{"compound": "tetragonal WPtRh", "space_group": "No. 107", "method": "r2SCAN meta-GGA", "e-ph resistivity at 300 K (I ∥ ab) [μΩ cm]": 9.466, "phonon resistivity ρ_ph parallel to c at T = 300 K [μΩ cm]": 40.24, "electronic mean free path at T = 300 K [nm]": 6.333}
{"compound": "Hf2InC", "space_group": "R-3m", "measured": "Hf2InC (P63/mmc): resistivity 19 μΩ cm (300 K), resistivity 20 μΩ cm (polycrystal, 295 K)", "method": "DFT (PBEsol)", "e-ph resistivity at 300 K (I ∥ ab) [μΩ cm]": 9.138, "phonon resistivity ρ_ph parallel to c at T = 300 K [μΩ cm]": 40.17, "dimensionless electron–phonon coupling λ_el-ph": 0.182, "electronic mean free path at T = 300 K [nm]": 16.31}
{"compound": "CaCu4Zn2", "space_group": "I4/mmm", "method": "r2SCAN meta-GGA", "e-ph resistivity at 300 K (I ∥ ab) [μΩ cm]": 11.69, "phonon resistivity ρ_ph parallel to c at T = 300 K [μΩ cm]": 12.14, "dimensionless electron–phonon coupling λ_el-ph": 0.342, "electronic mean free path at T = 300 K [nm]": 10.78}
{"compound": "hexagonal Ta4ZrVN6", "space_group": "No. 174", "system": "on the lattice of Ta4NbVN6", "method": "r2SCAN meta-GGA", "e-ph resistivity at 300 K (I ∥ ab) [μΩ cm]": 24.43, "phonon resistivity ρ_ph parallel to c at T = 300 K [μΩ cm]": 19.79, "dimensionless electron–phonon coupling λ_el-ph": 0.268, "electronic mean free path at T = 300 K [nm]": 13.23}
{"compound": "trigonal Lu3Ag2Al", "space_group": "No. 164", "method": "r2SCAN meta-GGA", "e-ph resistivity at 300 K (I ∥ ab) [μΩ cm]": 32.06, "phonon resistivity ρ_ph parallel to c at T = 300 K [μΩ cm]": 44.18, "dimensionless electron–phonon coupling λ_el-ph": 0.464, "electronic mean free path at T = 300 K [nm]": 4.383}
{"compound": "hexagonal CaCu2Al3", "space_group": "No. 191", "method": "r2SCAN meta-GGA", "e-ph resistivity at 300 K (I ∥ ab) [μΩ cm]": 9.793, "phonon resistivity ρ_ph parallel to c at T = 300 K [μΩ cm]": 7.207, "dimensionless electron–phonon coupling λ_el-ph": 0.244, "electronic mean free path at T = 300 K [nm]": 18.00}
{"compound": "Pt", "system": "+2% uniaxial strain along [001]", "measured": "unstrained Pt (Fm-3m): resistivity 10.7 μΩ cm (bulk value), electron–phonon coupling constant 0.6 (empirical, from tunnelling, Tc and specific heat); unstrained Pt (fcc, Fm-3m): resistivity 9.81 μΩ cm (273 K)", "method": "DFT (PBEsol)", "e-ph resistivity at 300 K (I ∥ ab) [μΩ cm]": 8.034, "phonon resistivity ρ_ph parallel to c at T = 300 K [μΩ cm]": 7.816, "dimensionless electron–phonon coupling λ_el-ph": 0.539, "electronic mean free path at T = 300 K [nm]": 5.826}
{"compound": "hexagonal Zr4AsC2S", "space_group": "No. 187", "system": "on the lattice of Zr4AsN2S", "method": "r2SCAN meta-GGA", "e-ph resistivity at 300 K (I ∥ ab) [μΩ cm]": 22.29, "phonon resistivity ρ_ph parallel to c at T = 300 K [μΩ cm]": 84.59, "dimensionless electron–phonon coupling λ_el-ph": 0.370, "electronic mean free path at T = 300 K [nm]": 6.198}
{"compound": "hexagonal CdHfZn4", "space_group": "No. 191", "method": "r2SCAN meta-GGA", "e-ph resistivity at 300 K (I ∥ ab) [μΩ cm]": 12.90, "phonon resistivity ρ_ph parallel to c at T = 300 K [μΩ cm]": 10.02, "dimensionless electron–phonon coupling λ_el-ph": 0.317, "electronic mean free path at T = 300 K [nm]": 11.81}
{"compound": "BaNaMg2In2", "space_group": "P-3m1", "system": "on the lattice of BaCaMg2In2", "method": "r2SCAN meta-GGA", "e-ph resistivity at 300 K (I ∥ ab) [μΩ cm]": 35.56, "phonon resistivity ρ_ph parallel to c at T = 300 K [μΩ cm]": 114.8, "dimensionless electron–phonon coupling λ_el-ph": 0.560, "electronic mean free path at T = 300 K [nm]": 4.686}
{"compound": "rhombohedral La2BCl", "space_group": "No. 166", "method": "DFT (PBEsol)", "remark": "doubtful", "e-ph resistivity at 300 K (I ∥ ab) [μΩ cm]": 187.7, "phonon resistivity ρ_ph parallel to c at T = 300 K [μΩ cm]": 330.0, "dimensionless electron–phonon coupling λ_el-ph": 0.616, "electronic mean free path at T = 300 K [nm]": 1.741}
{"compound": "hexagonal Ir3Ni", "space_group": "No. 187", "method": "r2SCAN meta-GGA", "e-ph resistivity at 300 K (I ∥ ab) [μΩ cm]": 17.25, "phonon resistivity ρ_ph parallel to c at T = 300 K [μΩ cm]": 16.01, "dimensionless electron–phonon coupling λ_el-ph": 0.725, "electronic mean free path at T = 300 K [nm]": 3.470}
{"compound": "trigonal VMoN", "space_group": "No. 157", "method": "r2SCAN meta-GGA", "e-ph resistivity at 300 K (I ∥ ab) [μΩ cm]": 72.74, "phonon resistivity ρ_ph parallel to c at T = 300 K [μΩ cm]": 54.24, "dimensionless electron–phonon coupling λ_el-ph": 0.932, "electronic mean free path at T = 300 K [nm]": 1.796}
{"compound": "LaPtCuGa", "space_group": "R3m", "method": "r2SCAN meta-GGA", "e-ph resistivity at 300 K (I ∥ ab) [μΩ cm]": 25.06, "phonon resistivity ρ_ph parallel to c at T = 300 K [μΩ cm]": 80.24, "dimensionless electron–phonon coupling λ_el-ph": 0.715, "electronic mean free path at T = 300 K [nm]": 4.474}
{"compound": "trigonal HfV5C3N3", "space_group": "No. 156", "method": "r2SCAN meta-GGA", "remark": "doubtful", "e-ph resistivity at 300 K (I ∥ ab) [μΩ cm]": 83.53, "phonon resistivity ρ_ph parallel to c at T = 300 K [μΩ cm]": 204.5, "dimensionless electron–phonon coupling λ_el-ph": 1.404, "electronic mean free path at T = 300 K [nm]": 2.409}
{"compound": "Ag2Pt5Cu", "space_group": "I4/mmm", "method": "r2SCAN meta-GGA", "e-ph resistivity at 300 K (I ∥ ab) [μΩ cm]": 7.055, "phonon resistivity ρ_ph parallel to c at T = 300 K [μΩ cm]": 10.19, "dimensionless electron–phonon coupling λ_el-ph": 0.228, "electronic mean free path at T = 300 K [nm]": 13.54}